YGeH (Cmcm) by DFT (r2SCAN) -> magnetization M 0.00 μB/atom
GeHKSn (P3m1), temperature: 300, bands: hse06, carriers: electrons, doping: 19 by AMSET (r2SCAN's bands fitted to HSE06's, with spin-orbit coupling) -> Seebeck coefficient calculated with AMSET at 300 K and an electron concentration of 10¹⁹ cm⁻³ -75 μV K⁻¹
spinel S$_{4}$Sc$_{2}$Zn by r2SCAN+rVV10 -> calculated density 3.30 g/cm³, E$_{compound}$ − E$_{competing}$ phases 2 meV atom⁻¹, cohesive energy 5.06 eV atom⁻¹
AlAuGeS$_{4}$ (I$\bar{4}$) by hybrid DFT (HSE06) -> calculated E$_{g}$ 2.54 eV
CdLi$_{5}$O$_{3}$ (P2$_{1}$/m) by a calculation of effective masses (r2SCAN on HSE06's structure, without spin-orbit coupling) (remark: or more) -> heaviest principal electron mass 50 m_e, largest principal effective mass of holes 50 m_e
NaAlO2 (I-42d) by r2SCAN, of the electrons alone, at long wavelengths -> refraction index 1.588, linear birefringence 0.026; vs measured: NaAlO2 (Pna21): refractive index 1.566 (at 589 nm)
Br$_{4}$CCd$_{2}$Se$_{2}$ (P2/m) by r2SCAN+rVV10 -> calculated Kane energy at the minimum direct band gap 0.00 eV
Rh3PbBi2 (P6/mmm) by DFT (r2SCAN) -> mean atomic volume 21.4 Å³ per atom
CsMn$_{2}$P$_{2}$ (I4/mmm) by DFT (r2SCAN) -> E$_{f}$ -0.68 eV atom⁻¹
NaCa2As3 (Cmcm) by r2SCAN+rVV10, for the best-conducting or the mean polarisation (remark: above a zero of ε1 at 4.85 eV that is too damped to count) -> lowest plasmon energy (best-conducting or mean polarization) 13.46 eV
GaInN$_{2}$ (Pna2$_{1}$) by r2SCAN, of the electrons alone, at long wavelengths -> refraction index 2.578, linear birefringence 0.050
HgS$_{3}$Sr$_{2}$ (C2/m) by DD-RSH-CAM with spin-orbit coupling -> offset of the lowest direct gap above the band gap calculated with DD-RSH-CAM 0.47 eV
Cl$_{3}$Ga$_{5}$Te$_{6}$ (Pm) by hybrid DFT (HSE06) -> calculated E$_{g}$^dir 1.36 eV
AlF$_{7}$Hg$_{3}$O (P3m1) by GW (G0W0 from r2SCAN) -> calculated E$_{g}$ 3.87 eV
CaCs$_{2}$O$_{4}$Sn (P2/c) by DFT (r2SCAN) -> magnetization M 0.00 μB/atom
monoclinic As$_{2}$Te$_{3}$ by optB86b-vdW -> E$_{f}$ -0.01 eV atom⁻¹; vs measured: formation enthalpy -38 kJ/mol, or -0.0788 eV/atom
Na2Ba2OTe2 (I4/mmm) by DFT (r2SCAN) -> calculated Kane energy at the minimum direct band gap 0.00 eV
BaHfSe$_{2}$Te (Pnma) by DFT (r2SCAN) -> high-frequency relative permittivity 10.58
elpasolite Rb<sub>2</sub>KInF<sub>6</sub> by hybrid DFT (HSE06) -> high-frequency relative permittivity 1.95, wavenumber of the lowest optical phonon at the Γ point -79 cm⁻¹, highest Γ-point phonon frequency including LO–TO splitting 515 cm⁻¹
HLi (P6$_{3}$/mmc) by DFT (r2SCAN) -> modulus of rigidity 22.2 GPa, Young's modulus E 53.4 GPa; vs measured: HLi (Fm-3m): shear modulus 35.9 GPa (polycrystal, 298 K, 6Li isotope, ultrasound), Young's modulus 77.6 GPa (powder, ultrasonic pulse-echo)
BiLaNb$_{2}$O$_{8}$ (C2) by hybrid DFT (HSE06) -> calculated E$_{g}$^dir 4.32 eV
CsTe$_{2}$Y (R$\bar{3}$m) by hybrid DFT (HSE06) -> calculated E$_{g}$^dir 2.44 eV
Cu$_{3}$LaS$_{2}$Sb (Ama2) by DFT (r2SCAN) -> mean atomic volume 20.2 Å³ per atom
Cd$_{2}$O$_{12}$Rb$_{2}$W$_{3}$ (R3) by DFT (r2SCAN) -> mean atomic volume 18.3 Å³ per atom